DFT results

| Formula | Symmetry | Method | B_0 [GPa] | expt. |
|---|---|---|---|---|
| Cr9CoB6 | I4/m | DFT (r2SCAN) | 204 | - |
| CdRbGeAs2 | #2 | r2SCAN+rVV10 | 29 | - |
| Bi4O7 | P-1 | r2SCAN+rVV10 | 91 | bulk modulus 101 GPa (synchrotron powder XRD in a diamond anvil cell) |
| MnSrF5 | #15 | r2SCAN+U | 66 | - |
| Mn3C2 | R-3c | DFT (r2SCAN) | 241 | - |
| AuPd3Eu2Ge4 | #115 | DFT (r2SCAN) | 94 | - |
| Bi3AgHf5 | #193 | DFT (r2SCAN) | 117 | - |
| Ba2O3H2 | #166 | DFT (r2SCAN) | 32 | - |
| cassiterite (SnO2) | - | DFT (r2SCAN) | 208 | bulk modulus 203 GPa (rutile) |
| Al3FeNb2 | #194 | DFT (r2SCAN) | 158 | - |
| Li3Ho5S8 | I4/mmm | DFT (r2SCAN) | 80 | - |
| Na6Cu9(PO4)8 | P-1 | r2SCAN+U | 69 | - |
| Fe2Ba3O6 | #14 | r2SCAN+U | 57 | - |
| Mg5TeSe4 | #71 | DFT (r2SCAN) | 62 | - |
| BaP3 | C2/m | r2SCAN+rVV10 | 50 | - |
| Cu2GaS3 | Cc | r2SCAN+rVV10 | 90 | - |